DFT results

[optPBE-vdW] Na2ZnSn2S6 (sodium zinc tin sulfide) in Fdd2, Hg at the Na position, 1 in 8 (remark: doubtful: the moment doesn't fit the electron count, so bands are partly filled on this k-mesh): net spin magnetization integrated over the cell = 0.875 μB, largest local spin magnetic moment μ_spin = 0.250 μB
[LDA] AuSn2Sb (gold tin antimonide) in R-3m, (11-20) slab, 4.2 Å film: theoretical band gap = 0.00 eV
[HSEsol] Pt2CuGa intermetallic in I4/mmm, neutral Cu monovacancy, 32-atom cell: electronic DOS in a window of about ±0.4 eV centered on the Fermi energy = 0.218 states/eV per atom
[HSEsol] B2 IrYb: average Fermi velocity = 3.081 10⁵ m/s
[HSE] Mg5P8 in C2/m, neutral P vacancy (site 3 of 3), 26-atom cell, P-rich (remark: doubtful: it includes the strain energy of another functional's geometry): defect formation energy = 1.70 eV
[HSE06+D3] LiH4PCO3 in P21/c: average nearest-neighbor distance around P (CN = 4) = 1.594 Å
[GGA-PBEsol] (0 1 0) orthorhombic barium vanadium sulfide surface, 22.8 Å film: electronic DOS in a window of about ±0.2 eV centered on the Fermi energy = 0.606 states/eV per atom, spin polarisation near the Fermi level = 72.54 %, largest local spin magnetic moment μ_spin = 0.645 μB
[HSE06+D3(BJ)] ZrHf2Se2Te4 in P3m1, As at the Se position (next to 3 Zr), 1 in 8 (remark: doubtful: it includes the strain energy of another functional's geometry): substitution energy E_sub = 1.73 eV
[r²SCAN+SOC] Ta2Ge (tantalum germanide) in I4/mcm, neutral N in an interstitial position, 24-atom cell: electronic DOS in a window of about ±0.4 eV centered on the Fermi energy = 0.484 states/eV per atom
[r²SCAN+rVV10] PbZrO3 in Pbam, Ga substituting for Pb (8-fold site), 1 in 8: net spin magnetization integrated over the cell = 1 μB, largest local spin magnetic moment μ_spin = 0.182 μB
[GGA-PBEsol] A15 Mo3Ge, Cu at the Ge position, 1 in 8 (remark: doubtful): substitution energy E_sub = 0.84 eV
[HSE06+D3(BJ)] Ta2CS2 (tantalum carbosulfide) in C2/m: theoretical band gap = 0.00 eV
[LDA] ZrTiVSe6 (zirconium titanium vanadium selenide) in Cm (remark: doubtful: it includes the strain energy of another functional's geometry): formation enthalpy = -0.98 eV per atom
[r²SCAN] La2Rh3Zn in P63/mmc, (10-10) surface, 9.6 Å film: ⟨dNN⟩ = 2.695 Å, separation of the film's two opposite outermost atomic planes = 8.268 Å, shortest interatomic distance d_min = 2.530 Å
[r²SCAN] Rh3Cu in I4/mmm, (100) surface, 3.7 Å film: electronic DOS in a window of about ±0.2 eV centered on the Fermi energy = 1.717 states/eV per atom
[r²SCAN+SOC] Ir2InGa intermetallic in P4/mmm, (1 1 0) slab, 10.5 Å film: electron work function = 4.85 eV
[HSE] V2W2CN3 in Fmm2: electronic DOS in a window of about ±0.4 eV centered on the Fermi energy = 0.206 states/eV per atom
[GGA-PBEsol] YTaN2O in Pnma, (001) surface, 11.0 Å film: electron affinity χ = 3.21 eV
[r²SCAN] (1 1 0) In2AsSb surface in I-42d, 11.2 Å film: theoretical min. direct gap = 0.911 eV [experimental value: InAs0.50Sb0.50 (alloy, zinc blende, F-43m): band gap 0.11 eV (film, 5 K, magneto-infrared transmission)]
[HSE] A7 antimony, substitutional Pt, 1 in 32: electronic DOS in a window of about ±0.4 eV centered on the Fermi energy = 0.258 states/eV per atom
[GW (G₀W₀@r²SCAN)] CuZnGaSe3 (copper zinc gallium selenide) in Cm: theoretical largest gap near EF = 0.878 eV, theoretical energy gap between occupied and unoccupied states = 0.878 eV
[GGA-PBEsol] Fe6Co intermetallic in I4/mmm: a-axis lattice constant = 2.795 Å, c lattice constant = 19.62 Å, density ρ = 8.537 g/cm3, ⟨dNN⟩ = 2.418 Å, shortest interatomic distance d_min = 2.414 Å
[r²SCAN] bcc Fe in Im-3m, Mn substituting for Fe, 1 in 32: electronic DOS in a window of about ±0.4 eV centered on the Fermi energy = 0.786 states/eV per atom, spin polarisation near the Fermi level = -64.64 %, net spin magnetization integrated over the cell = 85.69 μB, largest local spin magnetic moment μ_spin = 3.433 μB
[r²SCAN] SrNiSnGe2 (strontium nickel tin germanide) in I4mm, neutral Sn monovacancy, 25-atom cell: electronic DOS in a window of about ±0.4 eV centered on the Fermi energy = 0.377 states/eV per atom
[LDA] Au3InSb2 in I4/mmm, (001) surface, 8.6 Å film (remark: doubtful: it includes the strain energy of another functional's geometry): surface energy γ = 0.52 J/m^2
[GGA-PBEsol] YScN2 (yttrium scandium nitride) in R-3m, (10-10) slab, 3.8 Å film: theoretical min. direct gap = 1.951 eV
[r²SCAN] (1 1 0) Rh2SrSiGe surface in P4/nmm, 8.5 Å film: surface energy γ = 1.13 J/m^2
[HSE] SrNiCu2Ga4 intermetallic in R-3m: theoretical band gap = 0.00 eV
[MACE-MPA-0 (machine-learned potential)] Mn3Co5 in Pmm2: average volume per atom = 10.6 Å^3/atom
[r²SCAN] Zr3PtNi2Zn3 intermetallic in P31m, neutral Zn-on-Zr antisite, 27-atom cell: electronic DOS in a window of about ±0.4 eV centered on the Fermi energy = 0.635 states/eV per atom
[HSE12] MnGeTe3 in R-3, 2D slab, 2 layers: theoretical band gap = 0.00 eV
[r²SCAN] CsCl-type ruthenium monosilicide in Pm-3m: electronic DOS in a window of about ±0.4 eV centered on the Fermi energy = 0.136 states/eV per atom